When monoclinic SrCeI4 (C2/c, #15) is calculated with PBEsol, the magnetization M is 0.2 μB/atom.

We ran r2SCAN on a (001) slab of HfVO4 (approximately 10 Å in thickness, {110}-oriented with respect to the parent tetragonal axes) and found that its magnetization M is 0.2 μB/atom.

When FeCo5Ni12 (Cmmm) is calculated with r²SCAN+rVV10, the magnetization M is 1.1 μB/atom.

When the (11-20) surface plane of hexagonal CoO (P63mc, #186) (film thickness 8.6 Å) is calculated with HSEsol (remark: not the ground state), the magnetization M is 1.2 μB/atom.

We ran PBEsol on the (010) surface plane of monoclinic Fe5Sn (C2/m, #12) (film thickness 8.2 Å) and found that its magnetization M is 2.0 μB/atom.

When NpB12 (Fm-3m) is calculated with PBEsol+SOC (remark: doubtful), the magnetization M is 0.0 μB/atom.

When tetragonal Zr4VCN4 (I4mm, #107) is calculated with HSE06, the magnetization M is 0.2 μB/atom.

When the (11-20) surface plane of rhombohedral Mn2AuC (R-3m, #166) (film thickness 7.2 Å) is calculated with PBEsol, the magnetization M is 1.3 μB/atom.

When tetragonal CrPd2Ag (P4/mmm, #123) is calculated with r2SCAN, the magnetization M is 0.9 μB/atom.

When TaMn2S6 (C2/m) is calculated with r2SCAN (remark: doubtful: the k-mesh, or the interpolation on it, may be too coarse), the magnetization M is 0.6 μB/atom.

When monoclinic Co2Cu3 (C2/m, #12) is calculated with r²SCAN+rVV10, the magnetization M is 0.7 μB/atom.

When orthorhombic Co2Ru4Ge2Si (Amm2, #38) is calculated with optB88-vdW, the magnetization M is 0.5 μB/atom.

When monoclinic FePt (C2/m, #12) is calculated with LDA, the magnetization M is 1.5 μB/atom. In experiments on FePt (P4/mmm), the saturation moment per atom is 1.7 μB (magnetization).

We ran PBEsol on the (110) surface plane of cubic NbMnCoGa (F-43m, #216) (film thickness 10.4 Å) and found that its magnetization M is 0.4 μB/atom.

When an isolated sheet of rhombohedral CrCl3 (2 ML) is calculated with r2SCAN, the magnetization M is 0.8 μB/atom.

We ran HSE06 on the (110) surface plane of tetragonal Mn2Fe3Pt2Ni3 (P4mm, #99) (film thickness 5.5 Å) (remark: not the ground state) and found that its magnetization M is 2.2 μB/atom.